Calculated properties

compound	space group	method	remark	result	lab value
Sc2VRe3	R-3m	r2SCAN	the magnetic order is undecided	largest atomic moment 0.21 μB; magnetisation 0.02 T; size of the spin polarisation at Fermi level 4 %; lead of parallel spins over the best other order 2 meV per magnetic atom	-
cubic CdMn	Pm3̄m, cubic	r2SCAN	the magnetic order is undecided	largest atomic moment 4.16 μB; magnetisation 1.32 T; size of the spin polarisation at Fermi level 40 %; lead of parallel spins over the best other order 1 meV per magnetic atom	-
rhombohedral lanthanum ferrite	-	r2SCAN+U	-	largest atomic moment 3.92 μB; magnetisation 0.00 T; lead of parallel spins over the best other order -252 meV per magnetic atom	LaFeO3 (Pnma): ordered moment = 4.6 μB (for Fe); LaFeO3 (orthoferrite (perovskite), Pnma): saturation magnetisation = 0.00829 T (298 K, weak net moment of canted antiferromagnet)
CrSF	Pmmn	r2SCAN+rVV10	the magnetic order is undecided	largest atomic moment 2.51 μB; magnetisation 0.00 T; lead of parallel spins over the best other order 0.0 meV per magnetic atom	-
orthorhombic Cu₂CaO₃	Cmmm, orthorhombic	r2SCAN+U	-	largest atomic moment 0.59 μB; magnetisation 0.00 T; lead of parallel spins over the best other order -167 meV per magnetic atom	Cu2CaO3 (orthorhombic pseudo-ladder, Pmmn): ordered moment = 0.2 μB (single crystal, for Cu, neutron diffraction)
hexagonal Bi₃In₃Ho₁₀	P6̄2m, hexagonal	r2SCAN+rVV10	4f moments left out; the magnetic order is undecided	largest atomic moment 0.07 μB; magnetisation 0.02 T; size of the spin polarisation at Fermi level 16 %; lead of parallel spins over the best other order 1 meV per magnetic atom	-
triclinic W₃Bi₁₇O₃₃	P1, triclinic	r2SCAN+U	the magnetic order is undecided	largest atomic moment 0.35 μB; magnetisation 0.01 T; lead of parallel spins over the best other order 0.0 meV per magnetic atom	-
TmNi4Cd	F-43m	r2SCAN	4f moments left out	largest atomic moment 0.22 μB; magnetisation 0.10 T; size of the spin polarisation at Fermi level 26 %; lead of parallel spins over the best other order 6 meV per magnetic atom	-
CoSb2O6	P-31m	r2SCAN	-	largest atomic moment 2.64 μB; magnetisation 0.00 T; lead of parallel spins over the best other order -10 meV per magnetic atom	CoSb2O6 (P42/mnm): ordered moment = 3.3 μB (powder, for Co, neutron diffraction)
FeCo2B	Pnma	r2SCAN	-	largest atomic moment 2.79 μB; magnetisation 1.71 T; size of the spin polarisation at Fermi level 54 %	-
orthorhombic MnMgO₄	Cmcm, orthorhombic	r2SCAN	-	largest atomic moment 0.84 μB; magnetisation 0.16 T; size of the spin polarisation at Fermi level 100 %; lead of parallel spins over the best other order 27 meV per magnetic atom	-
orthorhombic CdV₂O₁₀P₂	Fdd2, orthorhombic	r2SCAN+U	the magnetic order is undecided	largest atomic moment 0.74 μB; magnetisation 0.14 T; lead of parallel spins over the best other order 0.0 meV per magnetic atom	-